Q: What does LDA (VWN) give for IrRu₃ intermetallic in P6₃/mmc (remark: doubtful)?
A: The density of states within about 0.2 eV of the Fermi energy is 0.853 states/eV per atom.

When RuO2 (P42/mnm) is measured, the highest zone-centre phonon is 715 cm⁻¹ (rutile, B2g, highest of Raman-active modes only, Raman scattering).
Q: What does HISS give for RuO₂ (ruthenium oxide) in P4₂/mnm (remark: without LO-TO splitting)?
A: The highest optical phonon frequency at Γ is 798 1/cm.

Q: What does PET-MAD-S 1.6 (machine-learned potential) give for In₃NAs₂ in P3m1 (under biaxial strain of -2% in the (101̄0) plane)?
A: The energy difference ΔE with respect to the unstrained lattice is 7.053 meV per atom and the mean in-plane stress (negative in compression) is -2.430 GPa.

Task: estimate the rSCAN result for Rb₂Sr₂AsSb in P4mm.
Answer: calculated lowest direct bandgap 1.434 eV

Task: estimate the GGA-PBEsol result for SnGeC in P3m1.
Answer: E_f 1.06 eV per atom

Task: estimate the GGA-PBEsol result for Gd₂Si₂O₇ in C2/m (5 GPa).
Answer: lowest optical phonon frequency at Γ (imaginary shown as negative) 71.11 1/cm

Task: estimate the r²SCAN result for BaSr₂Tl₃S₃Cl₃ in Cm.
Answer: lowest optical phonon frequency at Γ (imaginary shown as negative) 42.30 1/cm, mean electronic dielectric constant ε_∞ 4.146 and isotropically averaged refractive index n(λ → ∞) 2.036

As measured, MoPt2 (Immm) has a volume of 14.77 Å³/atom (diffraction).
Task: estimate the HSEsol+SOC result for MoPt₂ intermetallic in Immm.
Answer: mean atomic volume 14.6 Å3/atom

Task: estimate the PBEsol+DMFT result for C40 TiSi₂ in P6₂22.
Answer: maximum dynamically screened moment of a d shell in the paramagnetic state 0.084 μB, maximum equal-time d-shell moment 1.636 μB and mass enhancement factor 1.093

Task: estimate the GGA-PBEsol result for AgGaSSe in I2₁2₁2₁ (remark: doubtful).
Answer: mean κ_lat (T = 300 K) 0.867 W/mK and Tr(κ_L)/3 at 300 K with zero isotopic mass variance 0.871 W/mK

Task: estimate the HSE result for LaNiO2 in P4/mmm.
Answer: density of states within about 0.4 eV of the Fermi energy 0.062 states/eV per atom, spin polarization near the Fermi level 55.24 % and largest on-site spin moment 1.023 μB

Q: What does r2SCAN+D3(BJ)-ATM give for Ag₂ScF₅ (silver scandium fluoride) in Immm (remark: without LO-TO splitting)?
A: The highest optical phonon frequency at Γ is 527 1/cm.

Task: estimate the PBE0+SOC result for Ca₂ThS₄ (calcium thorium sulfide) in Cmmm (-4.5% strain along [001], no Poisson relaxation).
Answer: calculated E_g 3.78 eV

Task: estimate the GAM result for Hg₇Sn intermetallic in Fm3̄m.
Answer: density of states within about 0.2 eV of the Fermi energy 0.430 states/eV per atom, Voigt–Reuss–Hill shear modulus 3.22 GPa, E_Hill 8.68 GPa, c11 13.50 GPa, c12 7.35 GPa and c44 3.33 GPa

Task: estimate the HSE result for Cd₃S₂Se in Immm (0.5 GPa).
Answer: lowest optical phonon frequency at Γ (imaginary shown as negative) 58.89 1/cm

In the lab, GaSe (P63mc) shows a band gap of 2.3 eV (film, 3 layers, 77 K, scanning tunnelling spectroscopy).
Task: estimate the HSE06+D3(BJ) result for delta-GaSe in P63mc (+2% uniaxial strain along [11-20]).
Answer: calculated E_g 1.67 eV